Calculated properties

* ZnTa₂O₆ (P4₂/mnm), -1.5% uniaxial strain along [001]: DD-r²SCANH computed band gap 5.05 eV [experiment: unstrained ZnTa2O6 (Pbcn): band gap 4.36 eV]
* MgMoN2 (P63/mmc), at 3 GPa: PET-OMAD-S (machine-learned potential) shear modulus (Hill average) 206.3 GPa, Young's modulus (Hill average) 491.8 GPa, elastic constant C11 570.3 GPa, elastic constant C12 157.8 GPa, elastic constant C13 95.05 GPa, elastic constant C33 562.1 GPa
* KRb₂InF₄ (Pm): r2SCAN (remark: without LO-TO splitting) highest zone-center phonon 331 cm-1
* PtS₂ (P6₃mc), +1.6% biaxial strain in the (0001) plane: rev-vdW-DF2 volume 19.4 Å³/atom [experiment: unstrained PtS2 (P-3m1): volume 18.26 Å³/atom (diffraction)]
* B₄Sb₃As (P-43m): HSE06 (remark: doubtful: it includes the strain energy of another functional's geometry) energy of mixing from BAs and BSb in the F-43m structure 47.12 meV/atom
* Al₂Ga₂TeSSe₄ (Pm): rVV10 (remark: doubtful: the gap is so narrow that the bands may be inverted) hole mass (harmonic mean over directions) 0.593 m_e
* Sr₂AlNbO₆ (I4/m), -1.2% uniaxial strain along [110]: PBEsol lattice constant c 7.805 Å, density 5.583 g/cm³, mean distance to the nearest neighbour 2.057 Å, shortest distance from Al to its first shell of neighbours 1.880 Å, longest distance from Al to its first shell of neighbours 1.921 Å, mean transverse strain 0.319 %
* wurtzite BN, +2.25% shear strain between [1-100] and [11-20]: r2SCAN mean distance to the nearest neighbour 1.550 Å, shortest distance from N to its first shell of neighbours 1.550 Å, longest distance from N to its first shell of neighbours 1.576 Å